Sn2AsBr [#31], +2% biaxial strain in the (010) plane by GLLB-SC -> theoretical minimum direct band gap 1.235 eV
Co2NiSi6 [#164], +5.4% shear strain between [1-100] and [11-20] by DFT-PBEsol -> DOS near E_F (about ±0.2 eV) 0.240 states/eV per atom
CdHgS2 [#156], +0.75% biaxial strain in the (0001) plane by DFT (LDA) -> softest optical mode frequency at q = 0 (negative if unstable) 30.14 cm^-1
ZrNbO4 [#115], +1.5% biaxial strain in the (001) plane by PET-MAD-S 1.6 (machine-learned potential) -> volume per atom 11 Å3/atom
Ca6Sb3Br2Cl [#157] by DFT-PBEsol (remark: doubtful) -> harmonic mean of the directional hole effective masses 0.792 mₑ
Mg2ZnO3 [#164], -2.4% biaxial strain in the (0001) plane by r²SCAN+D4 -> volume per atom 9 Å3/atom
Sn2HfZrO6 [#160], at 6 GPa by DFT-PBE -> harmonic mean of the directional hole effective masses 0.812 mₑ
rocksalt zinc(II) oxide [#225] by DFT-PBE -> density ρ 6.661 g cm⁻³, mean distance to the closest neighbouring atom 2.165 Å, cell length a 4.329 Å, average distance from the Zn site to its 6 nearest neighbors 2.165 Å [experiment: density 6.91 g/cm³ (rock salt), a = 4.27 Å (rock salt, 298 K, high-pressure phase, extrapolated to zero pressure, high-pressure X-ray diffraction)]
SnSSe [#164], +0.5% biaxial strain in the (0001) plane by PET-MAD-S 1.6+D3(BJ) (machine-learned potential) -> softest optical mode frequency at q = 0 (negative if unstable) 26.89 cm^-1
calcium [#139] by DFT (LDA) -> volume per atom 38 Å3/atom [experiment: Ca (Fm-3m): volume 43.63 Å³/atom (299 K, diffraction)]
ThZnSe3 [#63], on the lattice of ThMnSe3 by DFT-HSE06 -> theoretical band gap E_g 1.7 eV
FeSe [P4/nmm] by rev-vdW-DF2 (remark: doubtful) -> ΔE_f -0.3 eV per atom [experiment: formation enthalpy -75.3 kJ/mol (298 K)]